Calculated properties

compound; symmetry; functional; volume [Å³ per atom]; measured
HfTe4Cl6; P-1, #2; r2SCAN+rVV10; 30.5; volume 30.88 Å³/atom (diffraction)
Pd5CdSe; P4/mmm, #123; r²SCAN; 16.4; -